InAlSe3 (space group P63/mmc) (on the lattice of InAlS3) was studied in HSE03, where its theoretical band gap equals 1.38 eV. Within DFT (LDA), Zn$_5$S$_3$Se$_2$ (space group Cm) (+3% uniaxial strain along [001], other dimensions held) is found to have a theoretical band gap of 1.23 eV. 2H-tin disulfide (+1% uniaxial strain along [1-100]) was studied in GW (G0W0@PBE), where its theoretical band gap equals 1.99 eV. When unstrained SnS2 (2H polytype, hexagonal layered, P-3m1) is measured, the band gap is 2.25 eV (single crystal, 300 K, FTIR optical absorption). Within vdW-DF-cx, cesium hexafluoronickelate(IV) (Cs$_2$NiF$_6$) (space group Fm-3m) is found to have a theoretical band gap of 1.54 eV. Sr$_2$IrVO$_6$ (space group I4/m) (+3% biaxial strain in the (110) plane, other dimensions held) was studied in DFT-PBE (remark: doubtful: the gap is so narrow that the bands may be crossed or inverted), where its theoretical band gap equals 0.14 eV. Within DFT-HSE06, cubic ruthenium diselenide is found to have a theoretical band gap of 1.08 eV. When it is measured, the band gap is 0.9 eV. Within DFT (LDA), GeBi$_2$Sb$_2$Te$_7$ (space group P-3m1) (remark: doubtful: the gap is so narrow that the bands may be crossed or inverted) is found to have a theoretical band gap of 0.10 eV. Within DFT-PBEsol, AuBiPI (space group R3m) is found to have a theoretical band gap of 0.00 eV. ScGaZnO$_4$ (space group R3m) was studied in mBJ, where its theoretical band gap equals 3.92 eV. Within DFT-PBEsol, GST124 (GeSb$_2$Te$_4$) (space group R-3m) (+1.5% biaxial strain in the (10-10) plane, other dimensions held) is found to have a theoretical band gap of 0.00 eV. GeSiAs$_2$Cl$_2$ (space group C2) (+2.25% biaxial strain in the (001) plane, other dimensions held) was studied in DFT (LDA), where its theoretical band gap equals 0.50 eV. Within HSE06@PBE, In$_2$SeS (space group R3m) (+2.25% biaxial strain in the (0001) plane) is found to have a theoretical band gap of 0.36 eV. Within HSE06@PBE, beta-lead fluoride is found to have a theoretical band gap of 5.75 eV. Measurements on PbF2 (Fm-3m) find a band gap of 5.84 eV (298 K, reflectance). potassium tantalate (KTaO$_3$) (space group Pnma) was studied in DFT (LDA), where its theoretical band gap equals 1.81 eV. When KTaO3 (Pm-3m) is measured, the band gap is 3.6 eV (powder, diffuse reflectance absorption spectroscopy). tin nitride (Sn$_3$N$_4$) (space group P31c) was studied in HSE06@PBE, where its theoretical band gap equals 1.41 eV. In experiments on Sn3N4 (Fd-3m), the band gap is 1.6 eV (powder, soft X-ray absorption and emission spectroscopy). GaAlSb$_2$ (space group Cm) (+3.6% uniaxial strain along [100], other dimensions held) was studied in HSE06@PBE, where its theoretical band gap equals 0.97 eV. Within vdW-DF-C09, HfTa2Nb4N7 (space group Cm) (+1% biaxial strain in the (001) plane, other dimensions held) is found to have a theoretical band gap of 0.00 eV. Within DFT-PBEsol, alpha-silicon nitride (+1.5% biaxial strain in the (0001) plane, other dimensions held) is found to have a theoretical band gap of 4.43 eV. When unstrained Si3N4 (P31c) is measured, the optical gap is 5.6 eV (powder, diffuse reflectance edge). Ti2AlN3 (space group C2/m) was studied in HSEsol, where its theoretical band gap equals 0.00 eV. ferroelectric LiTaO3 (space group R3c) (-1.5% biaxial strain in the (0001) plane) was studied in HSE06@PBE, where its theoretical band gap equals 5.71 eV. As measured, unstrained LiTaO3 (R3c) has an optical gap of 4.64 eV (single crystal, optical absorption). Within GW (G0W0@PBE), GeSi$_7$ (space group P-43m) (-2% uniaxial strain along [111]) is found to have a theoretical band gap of 0.66 eV. Within DFT-PBE, InGaN$_2$ (space group P3m1) is found to have a theoretical band gap of 0.15 eV. In the lab, In0.5Ga0.5N (alloy, wurtzite, P63mc) shows a band gap of 1.75 eV (film, 295 K, optical absorption). Within DFT-PBEsol, Ba$_2$HgGa$_2$O$_6$ (space group R-3m) is found to have a theoretical band gap of 0.62 eV. HgPNI2 (space group Amm2) (at 2 GPa) was studied in HSE06@PBE, where its theoretical band gap equals 1.61 eV. EuAl$_2$Si$_2$ (space group P-3m1) (+0.5% uniaxial strain along [0001]) was studied in DFT-PBE, where its theoretical band gap equals 0.00 eV. cubic lead titanate (space group Pm-3m) was studied in GW (G0W0@PBE), where its theoretical band gap equals 3.04 eV. Heusler MnNi$_2$Ge (space group Fm-3m) was studied in optB88-vdW, where its theoretical band gap equals 0.00 eV. WMoS$_2$Se$_2$ (space group P3m1) (-1.5% biaxial strain in the (0001) plane) was studied in DFT-HSE06, where its theoretical band gap equals 1.23 eV. In experiments on WMoS2Se2 (alloy, P63/mmc), the optical gap is 1.74 eV (nanostructure, UV-Vis absorbance). Within GW (G0W0@PBE), BaTlSiH (space group P3m1) is found to have a theoretical band gap of 0.29 eV. Within DFT-PBE, ScPb2TaO6 (space group Amm2) (+1% biaxial strain in the (001) plane) is found to have a theoretical band gap of 2.89 eV. Within SCAN, ScHfCo$_4$ (space group F-43m) is found to have a theoretical band gap of 0.00 eV. AlBNAs (space group R3m) (at 2 GPa) was studied in LAK, where its theoretical band gap equals 0.00 eV.